{"compound": "orthorhombic HfPdAuIn intermetallic", "space_group": "Imm2, No. 44", "method": "r2SCAN", "unit cell dimension a [angstrom]": 4.702, "b lattice parameter [angstrom]": 4.706, "unit-cell edge length c [angstrom]": 6.611, "ρ [g/cc]": 13.55, "average nearest-neighbor distance ⟨d_NN⟩ [angstrom]": 2.871, "avg. distance from Au to its 8 NNs [angstrom]": 2.875}
{"compound": "tetragonal MgGeP2", "space_group": "I-42d, No. 122", "system": "[001] axis strained uniaxially by +2.4%", "experiment": "unstrained MgGeP2 (sphalerite, F-43m): density 2.92 g/cm³ (298 K, X-ray)", "method": "r2SCAN", "unit cell dimension a [angstrom]": 5.717, "unit-cell edge length c [angstrom]": 10.87, "ρ [g/cc]": 2.970, "average nearest-neighbor distance ⟨d_NN⟩ [angstrom]": 2.390, "shortest Mg nearest-neighbour distance [angstrom]": 2.539, "longest Mg–neighbour distance in the first coordination sphere [angstrom]": 2.539}
{"compound": "orthorhombic Nb4Ni intermetallic", "space_group": "Fmmm, No. 69", "method": "r2SCAN", "unit cell dimension a [angstrom]": 3.422, "b lattice parameter [angstrom]": 4.311, "unit-cell edge length c [angstrom]": 22.32, "ρ [g/cc]": 8.680, "average nearest-neighbor distance ⟨d_NN⟩ [angstrom]": 2.652, "shortest Ni nearest-neighbour distance [angstrom]": 2.585}
{"compound": "orthorhombic cadmium mercury telluride CdHg2Te3", "space_group": "Cmc2_1, No. 36", "method": "r2SCAN", "unit cell dimension a [angstrom]": 13.91, "b lattice parameter [angstrom]": 8.031, "unit-cell edge length c [angstrom]": 7.616, "ρ [g/cc]": 6.999, "average nearest-neighbor distance ⟨d_NN⟩ [angstrom]": 2.840}
{"compound": "Ga3AlN4", "space_group": "Amm2", "system": "+1.5% uniaxial strain along [001]", "method": "r2SCAN", "unit cell dimension a [angstrom]": 3.146, "b lattice parameter [angstrom]": 6.294, "unit-cell edge length c [angstrom]": 9.069, "ρ [g/cc]": 5.403, "average nearest-neighbor distance ⟨d_NN⟩ [angstrom]": 1.921, "shortest Al nearest-neighbour distance [angstrom]": 1.897}
{"compound": "tetragonal KGaPo2", "space_group": "I4/mcm, No. 140", "method": "HSE06", "unit cell dimension a [angstrom]": 8.857, "unit-cell edge length c [angstrom]": 7.187, "ρ [g/cc]": 6.206, "average nearest-neighbor distance ⟨d_NN⟩ [angstrom]": 2.964}
{"compound": "tetragonal TaCu5 intermetallic", "space_group": "P4/mmm, No. 123", "method": "r2SCAN", "unit cell dimension a [angstrom]": 2.729, "unit-cell edge length c [angstrom]": 10.15, "ρ [g/cc]": 10.96, "average nearest-neighbor distance ⟨d_NN⟩ [angstrom]": 2.522}
{"compound": "orthorhombic Ca3GeO", "space_group": "Imma, No. 74", "experiment": "a = 6.69, b = 9.45, c = 6.69 Å (powder X-ray diffraction, on the paper's own axes)", "method": "r2SCAN", "unit cell dimension a [angstrom]": 6.647, "b lattice parameter [angstrom]": 9.404, "unit-cell edge length c [angstrom]": 6.672, "ρ [g/cc]": 3.327, "average nearest-neighbor distance ⟨d_NN⟩ [angstrom]": 2.506, "avg. distance from Ca to its 2 NNs [angstrom]": 2.363}
{"compound": "orthorhombic Cu2ZnHfS2Te2", "space_group": "Fmm2, No. 42", "system": "at 4 GPa", "method": "r2SCAN", "unit cell dimension a [angstrom]": 8.166, "b lattice parameter [angstrom]": 7.967, "unit-cell edge length c [angstrom]": 10.95, "ρ [g/cc]": 6.435, "average nearest-neighbor distance ⟨d_NN⟩ [angstrom]": 2.356, "mean distance between the hafnium site and the 4 closest atoms [angstrom]": 2.557}
{"compound": "rhombohedral barium lutetium oxide Ba3Lu4O9", "space_group": "R3, No. 146", "experiment": "a = 6.03, c = 24.753 Å", "method": "r2SCAN", "unit cell dimension a [angstrom]": 5.999, "unit-cell edge length c [angstrom]": 24.87, "ρ [g/cc]": 8.071, "average nearest-neighbor distance ⟨d_NN⟩ [angstrom]": 2.270}
{"compound": "monoclinic TaWCN", "space_group": "Pm, No. 6", "method": "PBEsol", "unit cell dimension a [angstrom]": 5.061, "b lattice parameter [angstrom]": 2.845, "unit-cell edge length c [angstrom]": 5.830, "ρ [g/cc]": 15.46, "average nearest-neighbor distance ⟨d_NN⟩ [angstrom]": 2.191, "β (conventional cell) [°]": 90.16}
{"compound": "tetragonal CuGa3As2Te2", "space_group": "P-4m2, No. 115", "method": "r2SCAN", "unit cell dimension a [angstrom]": 4.119, "unit-cell edge length c [angstrom]": 11.77, "ρ [g/cc]": 5.636, "average nearest-neighbor distance ⟨d_NN⟩ [angstrom]": 2.501, "shortest Cu nearest-neighbour distance [angstrom]": 2.539, "longest Cu–neighbour distance in the first coordination sphere [angstrom]": 2.539}